r2SCAN predicts that C₅Ta₂W₃ (P6̄m2, No. 187) has a formation energy of -0.26 eV atom⁻¹.
r2SCAN predicts that InMgRhZr (F4̄3m, No. 216) (remark: doubtful: two programs disagree under PBEsol) has an electron-phonon coupling constant λ of 0.788.
r²SCAN+SOC predicts that AlGaN₂Y₆ (Fm3̄m, No. 225) has a volume of 21.5 Å3/atom.
HSE06+BSE gives lithium oxide (Fm3̄m, No. 225) a refractive index at 589 nm including excitonic effects of 1.722. In experiments on it, the refractive index is 1.644 (at 589 nm, handbook value).
LDA+U gives dicesium hexachloroplutonate (P3̄m1, No. 164) (+2.4% biaxial strain in the (11-20) plane) a computed bandgap of 1.71 eV.
DD-r²SCANH predicts that AgF₂K (R3̄m, No. 166) has a computed direct band gap of 7.922 eV.
r2SCAN gives As₂CdCuHgO₈ (P1, No. 1) a formation energy of -1.16 eV atom⁻¹.
mTASK predicts that Cs2K3NaH4F2 (C2) (+1.5% biaxial strain in the (001) plane) has a computed bandgap of 7.33 eV.
DSH predicts that MgPoTeZn (Cc, No. 9) has a computed direct band gap of 2.281 eV.
PET-OMAD-S (machine-learned potential) gives PdInAgCu (P4mm) a formation energy of -0.08 eV atom⁻¹.
PET-OMat-S+D3(BJ) (machine-learned potential) predicts that BrCl₂I₃Y₂ (P1, No. 1) has an isotropic shear modulus μ (Hill approximation) of 4.28 GPa, an E_VRH of 11.23 GPa and a ν_H of 0.313.
PBEsol gives HfLa₂N₂O₄Zr (C2, No. 5) a min. optical phonon freq. at Γ (imag. as negative) of 81.54 cm^-1, an ε_∞ (isotropic average) of 6.552 and a zero-frequency electronic refractive index (directional average) of 2.560.